PBE gives Pt$_2$Ni$_2$GeSi$_3$ (No. 6) (uniaxial strain ε = +3.6% along [001]) a unit cell dimension a of 5.426 Å, a unit-cell edge length b of 3.444 Å, a unit-cell edge length c of 6.131 Å, a volumetric mass density of 9.631 g/cm³, a ⟨d$_{NN}$⟩ of 2.380 Å and a shortest Ni nearest-neighbour distance of 2.319 Å.
PBEsol predicts that InGaAl2N4 (Cm) has a unit cell dimension a of 11.90 Å, a unit-cell edge length b of 3.222 Å, a unit-cell edge length c of 5.601 Å, a volumetric mass density of 5.149 g/cm³, a ⟨d$_{NN}$⟩ of 1.929 Å and an angle between the a and c axes of the conventional cell of 117.8 °.
PBEsol gives Pt$_2$GaBi (No. 59) (under biaxial strain of -2% in the (001) plane) a unit cell dimension a of 4.002 Å, a unit-cell edge length b of 5.408 Å, a unit-cell edge length c of 7.141 Å, a volumetric mass density of 14.38 g/cm³, a ⟨d$_{NN}$⟩ of 2.603 Å and a shortest Pt nearest-neighbour distance of 2.530 Å.
PBE+D3(BJ) predicts that Hf$_2$CS$_2$ (No. 139) has a unit cell dimension a of 4.330 Å, a unit-cell edge length c of 10.51 Å, a volumetric mass density of 7.303 g/cm³ and a ⟨d$_{NN}$⟩ of 2.369 Å.
PBE+U gives Ca$_2$V$_3$O$_8$ (No. 12) a unit cell dimension a of 11.25 Å, a unit-cell edge length b of 6.246 Å, a unit-cell edge length c of 4.966 Å and an angle between the a and c axes of the conventional cell of 111.1 °.
PBEsol predicts that BAlNP (R3m) has a unit cell dimension a of 3.159 Å, a unit-cell edge length c of 15.89 Å, a volumetric mass density of 3.003 g/cm³, a ⟨d$_{NN}$⟩ of 1.766 Å, a shortest N nearest-neighbour distance of 1.590 Å and a first-shell N bond distance (max.) of 1.590 Å.
PBE predicts that potassium chromium trifluoride (No. 12) (under biaxial strain of -2.4% in the (001) plane) has a unit cell dimension a of 7.824 Å, a unit-cell edge length b of 8.541 Å, a unit-cell edge length c of 5.892 Å, a volumetric mass density of 3.297 g/cm³, a ⟨d$_{NN}$⟩ of 2.138 Å and a shortest F nearest-neighbour distance of 1.978 Å. In the lab, KCrF3 (monoclinic perovskite (I112/m), C2/m) shows a = 5.807, b = 5.814, c = 8.587 Å (10 K, I112/m setting, neutron powder diffraction, on the paper's own axes).
LDA gives MoSi2-type CuZr$_2$ a unit cell dimension a of 3.164 Å, a unit-cell edge length c of 10.92 Å, a volumetric mass density of 7.473 g/cm³ and a ⟨d$_{NN}$⟩ of 2.793 Å. Measurements on it find a = 3.227, c = 11.206 Å (C11b).
PBEsol gives Tl$_3$AsS$_3$ (No. 160) (at a pressure of 1 GPa) a unit cell dimension a of 9.338 Å, a unit-cell edge length c of 6.882 Å, a volumetric mass density of 7.517 g/cm³, a ⟨d$_{NN}$⟩ of 2.579 Å, a shortest Tl nearest-neighbour distance of 2.994 Å and a first-shell Tl bond distance (max.) of 2.998 Å. As measured, Tl3AsS3 (ellisite, R3m) at ambient pressure has a = 9.571, c = 6.989 Å (hexagonal axes, X-ray diffraction) and a density of 7.04 g/cm³ (X-ray density, X-ray diffraction).
PBEsol predicts that Ti$_2$Mo$_2$CN (No. 119) has a unit cell dimension a of 4.200 Å, a unit-cell edge length c of 8.424 Å, a volumetric mass density of 7.010 g/cm³ and a ⟨d$_{NN}$⟩ of 2.015 Å.
PBEsol gives Y$_2$Sc$_5$GaN$_8$ (No. 123) (under biaxial strain of -1% in the (001) plane) a unit cell dimension a of 4.542 Å, a unit-cell edge length c of 9.051 Å, a volumetric mass density of 5.196 g/cm³, a ⟨d$_{NN}$⟩ of 2.222 Å, a shortest Sc nearest-neighbour distance of 2.202 Å and a first-shell Sc bond distance (max.) of 2.291 Å.
r2SCAN predicts that ordered W$_{0.5}$Mo$_{1.5}$N (No. 8) (under biaxial strain of -1.5% in the (001) plane) has a unit cell dimension a of 9.002 Å, a unit-cell edge length b of 4.181 Å, a unit-cell edge length c of 8.535 Å, a volumetric mass density of 11.62 g/cm³, a ⟨d$_{NN}$⟩ of 2.100 Å and a shortest Mo nearest-neighbour distance of 2.092 Å.
PBEsol gives Sn$_2$SiGeO$_8$ (No. 47) (under biaxial strain of +0.5% in the (001) plane) a unit cell dimension a of 3.021 Å, a unit-cell edge length b of 6.446 Å, a unit-cell edge length c of 6.524 Å, a volumetric mass density of 6.092 g/cm³, a ⟨d$_{NN}$⟩ of 1.912 Å and a shortest Sn nearest-neighbour distance of 1.975 Å.
PBE predicts that a sheet of HfNbS$_4$ has a unit cell dimension a of 3.494 Å, a unit-cell edge length b of 6.090 Å, a ⟨d$_{NN}$⟩ of 2.503 Å, a thickness d from the bottommost to the topmost atom of 3.018 Å, a shortest Nb nearest-neighbour distance of 2.491 Å and a first-shell Nb bond distance (max.) of 2.501 Å.
PBEsol gives Fe$_2$Co$_2$PtNi (No. 38) (under biaxial strain of +2.4% in the (010) plane) a unit cell dimension a of 3.597 Å, a unit-cell edge length b of 3.538 Å, a unit-cell edge length c of 11.10 Å, a volumetric mass density of 11.36 g/cm³, a ⟨d$_{NN}$⟩ of 2.523 Å and a shortest Fe nearest-neighbour distance of 2.523 Å.
PBE predicts that Ag$_2$Cu$_3$NiSi$_2$ (No. 160) (at a pressure of 3 GPa) has a unit cell dimension a of 4.219 Å, a unit-cell edge length c of 20.67 Å, a volumetric mass density of 8.149 g/cm³, a ⟨d$_{NN}$⟩ of 2.482 Å and a mean distance between the Si site and its first-shell neighbors of 2.659 Å.
PBE predicts that Pr$_7$Co$_4$Pb$_{13}$ (No. 83) has a unit cell dimension a of 11.77 Å and a unit-cell edge length c of 4.661 Å.
PBEsol gives bismuth antimonate (No. 115) (at a pressure of 10 GPa) a unit cell dimension a of 3.604 Å, a unit-cell edge length c of 5.533 Å, a volumetric mass density of 9.118 g/cm³, a ⟨d$_{NN}$⟩ of 2.176 Å, a shortest Sb nearest-neighbour distance of 2.082 Å and a first-shell Sb bond distance (max.) of 2.082 Å.
PBE+D3(BJ) gives 1T-titanium diselenide (at a pressure of 4.5 GPa) a unit cell dimension a of 3.407 Å, a unit-cell edge length c of 5.651 Å, a volumetric mass density of 6.017 g/cm³, a ⟨d$_{NN}$⟩ of 2.513 Å, a shortest Se nearest-neighbour distance of 2.513 Å and a first-shell Se bond distance (max.) of 2.513 Å. Measurements on TiSe2 (1T, P-3m1) at ambient pressure find a = 3.54, c = 6.01 Å. Measurements on TiSe2 (hexagonal, P-3m1) at ambient pressure find a density of 5.26 g/cm³.
PBEsol predicts that ordered Sc$_{0.5}$In$_{0.5}$N (No. 8) (uniaxial strain ε = -1.2% along [100]) has a unit cell dimension a of 13.93 Å, a unit-cell edge length b of 3.245 Å, a unit-cell edge length c of 6.462 Å, a volumetric mass density of 6.577 g/cm³, a ⟨d$_{NN}$⟩ of 2.229 Å and a shortest In nearest-neighbour distance of 2.249 Å.
PBE predicts that Ni$_3$Cu$_5$In$_4$ (No. 194) has a unit cell dimension a of 5.049 Å and a unit-cell edge length c of 16.08 Å.
PBE predicts that CdCo2O3 (C2/m) (-1% biaxial strain in the (001) plane) has a unit cell dimension a of 5.490 Å, a unit-cell edge length b of 3.104 Å, a unit-cell edge length c of 7.488 Å, a volumetric mass density of 7.245 g/cm³, a ⟨d$_{NN}$⟩ of 2.115 Å and a shortest Cd nearest-neighbour distance of 2.363 Å.
PBE predicts that rhombohedral perovskite cesium germanium chloride has a unit cell dimension a of 7.740 Å, a unit-cell edge length c of 9.723 Å, a volumetric mass density of 3.080 g/cm³, a ⟨d$_{NN}$⟩ of 2.703 Å, a shortest Cs nearest-neighbour distance of 3.879 Å and a first-shell Cs bond distance (max.) of 3.997 Å. In experiments on CsGeCl3 (hexagonal), the density is 3.15 g/cm³ (298 K).
r2SCAN predicts that HfSnO4 (P4/mmm) has a unit cell dimension a of 3.578 Å, a unit-cell edge length c of 5.060 Å, a volumetric mass density of 9.259 g/cm³ and a ⟨d$_{NN}$⟩ of 2.189 Å.